| Formula | Space group | Functional | Remark | Result | observed |
|---|---|---|---|---|---|
| Mn2CoGa | F-43m, #216 | DFT (r2SCAN) | - | largest local moment 3.48 Bohr magnetons; μ0M 0.44 T; abs(P(EF)) 62 %; ferromagnetic stabilization energy relative to the lowest competing magnetic order -110 meV per magnetic atom | saturation moment per atom 0.495 μB (polycrystal, 5 K, SQUID) |
| Cs2CuFeCl6 | I4/mmm | DFT (r2SCAN) | - | largest local moment 3.86 Bohr magnetons; μ0M 0.00 T; ferromagnetic stabilization energy relative to the lowest competing magnetic order -74.6 meV per magnetic atom | - |
| CsMnCl4 | R-3 | r2SCAN+U | - | largest local moment 3.77 Bohr magnetons; μ0M 0.26 T | - |
| EuMgGe | Pnma | DFT (r2SCAN) | - | largest local moment 6.84 Bohr magnetons; μ0M 1.12 T; abs(P(EF)) 100 %; ferromagnetic stabilization energy relative to the lowest competing magnetic order 19 meV per magnetic atom | - |
| NaCaCrF6 | P6322, #182 | DFT-PBEsol | the magnetic order is undecided | largest local moment 2.34 Bohr magnetons; μ0M 0.29 T; ferromagnetic stabilization energy relative to the lowest competing magnetic order 0.0 meV per magnetic atom | - |
| LiZrRhIn | F-43m | DFT (r2SCAN) | - | largest local moment 0.25 Bohr magnetons; μ0M 0.12 T; abs(P(EF)) 10 %; ferromagnetic stabilization energy relative to the lowest competing magnetic order 9 meV per magnetic atom | - |
| EuRu2 | Fd-3m | DFT (r2SCAN) | - | largest local moment 6.73 Bohr magnetons; μ0M 1.01 T; abs(P(EF)) 18 % | - |
| KCo4O8 | I4/m, #87 | DFT (r2SCAN) | the magnetic order is undecided | largest local moment 0.51 Bohr magnetons; μ0M 0.00 T; abs(P(EF)) 0.0 %; ferromagnetic stabilization energy relative to the lowest competing magnetic order -2 meV per magnetic atom | - |